DFT results

At the DFT-r2SCAN level, lanthanum copper oxysulfide (space group P4/nmm, #129) shows a volume of 16.9 Å3/atom. When it is measured, the volume is 17.00 Å³/atom (diffraction).
According to r²SCAN+rVV10, Zr2BCl2 (space group P-3m1) has a volume of 19.2 Å3/atom.
According to DFT-r2SCAN, GeOsS (space group P2/m, #10) has a volume of 16.9 Å3/atom.
According to r²SCAN+rVV10, Pr2Rh3Ge (space group R-3m, #166) has a volume of 18.5 Å3/atom.
According to r²SCAN+rVV10, KIO2F2 (space group Pca21) has a volume of 16.9 Å3/atom. When KIO2F2 (Pca21) is measured, the volume is 17.53 Å³/atom (diffraction).
At the r²SCAN+rVV10 level, AgSiBTe4 (space group I-4, #82) shows a volume of 27.1 Å3/atom.
According to DFT-r2SCAN, KNbS2 (space group P63/mmc, #194) has a volume of 20.2 Å3/atom. Experimentally, it has a volume of 19.65 Å³/atom (diffraction).
At the DFT-PBEsol level, ZrCd (space group P4/mmm, #123) shows a volume of 20.6 Å3/atom.